DFT results

HSE06 gives PbMgSSe (P-4m2) (on the lattice of CdMgSSe) a theoretical direct band gap of 0.709 eV.
HSE12s+SOC predicts that Ti2SnS5Se (P3m1) has a theoretical direct band gap of 0.528 eV.
HISS gives trigonal ordered Mg0.5Hg0.25Zn0.25S (P3m1, No. 156) (at 4 GPa) a theoretical direct band gap of 2.767 eV.
PBEsol predicts that SnSi2 (I-4m2) has a theoretical direct band gap of 0.243 eV.
HSE06 gives rhombohedral AuGaS2 (R-3m, No. 166) (on the lattice of AuAlS2) a theoretical direct band gap of 2.449 eV.
DSH predicts that rhombohedral YRhF6 (R-3, No. 148) has a theoretical direct band gap of 8.581 eV.
Measurements on unstrained BeO (wurtzite, P63mc) find a band gap of 10.6 eV. mTASK predicts that α-beryllium oxide (+4.5% shear strain between [1-100] and [11-20]) has a theoretical direct band gap of 10.16 eV.
In the lab, unstrained WSe2 (P63/mmc) shows a smallest direct gap of 1.69 eV (0 K, reflectance of the A exciton). GW (G0W0@HSE06) predicts that 2H-WSe2 (P63/mmc) (+3% biaxial strain in the (0001) plane) has a theoretical direct band gap of 1.683 eV.